Computed values

DFT (PBE) gives MgMnSe2 (P-3m1) (remark: not the ground state) a net magnetic moment μ of 1.25 μB per atom.

PBE+U predicts that MnGaAl3O7 (Cmme) has a net magnetic moment μ of 0.42 μB per atom.

DFT (PBEsol) predicts that Fe2CoNi (P4/mmm) (-1% biaxial strain in the (100) plane) has a net magnetic moment μ of 1.92 μB per atom.

AM05 predicts that L10 NiFe has a net magnetic moment μ of 1.62 μB per atom. In experiments on Fe0.5Ni0.5 (alloy, Fm-3m), the saturation moment per atom is 1.69 μB (experimental value quoted from Swartzendruber et al.).

PBE+U predicts that Ba3LaCr2O8 (Amm2) has a net magnetic moment μ of 0.07 μB per atom.

DFT (PBE) predicts that K2NiF4-type La2NiO4 has a net magnetic moment μ of 0.11 μB per atom.

DFT (PBEsol) gives Cu4Ga2O7 (P63/mmc) a net magnetic moment μ of 0.20 μB per atom.

DFT (PBEsol) gives TaCoAl2 (I4/mmm) (remark: not the ground state) a net magnetic moment μ of 0.12 μB per atom.

PBE+U gives Y2SbVO7 (Imma) a net magnetic moment μ of 0.00 μB per atom.

DFT (LDA) predicts that CdMn3Te4 (P-3m1) (remark: not the ground state) has a net magnetic moment μ of 1.49 μB per atom.

r²SCAN+rVV10 gives MoCo2Al (Fm-3m) a net magnetic moment μ of 0.74 μB per atom.

MS2 predicts that ZnMn2O4 (Imma) ((001)-plane biaxial strain: +0.5%) has a net magnetic moment μ of 0.29 μB per atom.

DFT (PBE) gives Bi2RuFeO6 (R3) (+2% (0001) biaxial strain, out-of-plane dimension fixed) a net magnetic moment μ of 0.38 μB per atom.

DFT (LDA) predicts that MnFe6Co (P4/mmm) (P4/mmm order with 0% unlike pairs) has a net magnetic moment μ of 1.99 μB per atom.

HSEsol gives VSn2S6 (P-3m1) (at 2 GPa) a net magnetic moment μ of 0.11 μB per atom.

LAK predicts that PrOBr (P4/nmm) has a net magnetic moment μ of 0.67 μB per atom.

PBE+U gives MnHfO3 (Pnma) a net magnetic moment μ of 0.00 μB per atom.

WC predicts that Mn3Se2 (P4mm) (+4.5% shear deformation between [100] and [001]) has a net magnetic moment μ of 1.51 μB per atom.

DFT (r2SCAN) predicts that CuMnTiO4 (Imma) has a net magnetic moment μ of 0.00 μB per atom.

r²SCAN+rVV10 predicts that FePtPdNi (P2/m) (uniaxial strain ∥ [100]: +1.5%) has a net magnetic moment μ of 1.21 μB per atom.

DFT (r2SCAN) predicts that In2Al2V2O9 (Pbam) has a net magnetic moment μ of 0.13 μB per atom.

PBE+U gives HgCo3Mn4O12 (Im-3) a net magnetic moment μ of 1.05 μB per atom.

DFT (PBEsol) predicts that FeGeSi (Cmmm) (-3% (001) biaxial strain, out-of-plane dimension fixed) has a net magnetic moment μ of 0.32 μB per atom.

DFT (r2SCAN) gives TaVW2S8 (Pmm2) (lattice parameters set to TaNbW2S8 values) a net magnetic moment μ of 0.15 μB per atom.